First-principles data

| formula | space group | system | theory | remark | top zone-centre optical mode [cm⁻¹] | experimental value |
|---|---|---|---|---|---|---|
| MoN$_{3}$Ti$_{2}$ | P-3m1 | - | MACE-MPA-0 (machine-learned potential) | without LO-TO splitting | 494 | - |
| AgAlCu | P3m1 | under 9 GPa pressure | r2SCAN | without LO-TO splitting | 331 | - |
| Ge$_{3}$Si | P-6m2 | ε_[0001] = -2%, uniaxial | GFN1-xTB (tight binding) | without LO-TO splitting | 389 | - |
| platinum disulphide | P-3m1 | ε_[1-100] = +0.8%, uniaxial | PET-MAD-S 1.6+D3(BJ) (machine-learned potential) | doubtful: it relaxed to a cell whose proportions differ from the given one's by over 8%; without LO-TO splitting | 350 | PtS2 (P-3m1): highest zone-centre phonon 343 cm⁻¹ (film, Raman) |
| Hg4SSe3 | Cm | - | MACE-MPA-0 (machine-learned potential) | without LO-TO splitting | 215 | - |
| AlAs$_{2}$Ga | P3m1 | - | PBE | without LO-TO splitting | 344 | - |
| wurtzite MgTe | P63mc | - | PBEsol | without LO-TO splitting | 261 | - |
| niobium monophosphide | I4$_{1}$md | - | LDA | without LO-TO splitting | 399 | highest zone-centre phonon 389.2 cm⁻¹ (non-centrosymmetric body-centred tetragonal (NbAs type), single crystal, 300 K, polarized micro-Raman) |